Simulation summary

Ga6Se7 (P21/m) | r2SCAN meta-GGA | theoretical band gap: 0.0 eV
ZrTiO4 (Cmmm), +1.5% uniaxial strain along [001], other dimensions held | DFT (PBE) | theoretical band gap: 2.0 eV [experimental value: unstrained ZrTiO4 (alloy, Pbcn): band gap = 3.65 eV (diffuse reflectance at room temperature)]
Al2SSe, atomically thin sheet, in-plane strain: +3%, biaxial | DFT (PBEsol) | theoretical band gap: 1.8 eV
GeOP4SeSi3 (P1) | DFT (PBEsol) | theoretical band gap: 0.7 eV
Janus SSeSn (P3m1) | HSE06 hybrid DFT | theoretical band gap: 1.5 eV [experimental value: SSeSn (alloy, P-3m1): band gap = 1.59 eV (nanostructure, diffuse reflectance)]
Ga2In2SSe3 (P3m1), biaxially strained by +3% in the (0001) plane | PBE+D4 (remark: doubtful: the gap is so narrow that the bands may be crossed or inverted) | theoretical band gap: 0.1 eV
L10 AuAg (P4/mmm), +1.5% uniaxial strain along [100] | PBE+D3(BJ) | theoretical band gap: 0.0 eV
Ge7Sn (P3m1), biaxially strained by -3% in the (0001) plane | mBJ | theoretical band gap: 0.0 eV [experimental value: Ge7Sn (alloy, Fd-3m): band gap = 0.44 eV (film, 295 K, micro-photoluminescence peak of the direct band-edge emission)]
Sr3Ru2O7 (I4/mmm) | WC | theoretical band gap: 0.0 eV
MgO2Sn (P4mm) | DFT-LDA | theoretical band gap: 1.5 eV
InN4ScY2 (Cm) | HSEsol | theoretical band gap: 1.9 eV
β-F2Sn, -2% uniaxial strain parallel to [100] | HSE06@PBE | theoretical band gap: 4.3 eV
Cd4SeTe3 (Cc) | HSE06 hybrid DFT | theoretical band gap: 1.4 eV
Ca2O4Sn (P21/c) | RPBE | theoretical band gap: 2.7 eV [experimental value: Ca2O4Sn (Pbam): band gap = 5.05 eV]
Be3MgO4 (I-42m) | HSE06@PBE | theoretical band gap: 7.5 eV
Fe2O14P4Sr (P-1), biaxially strained by -1.5% in the (001) plane | DFT (PBEsol) (remark: not the ground state) | theoretical band gap: 0.4 eV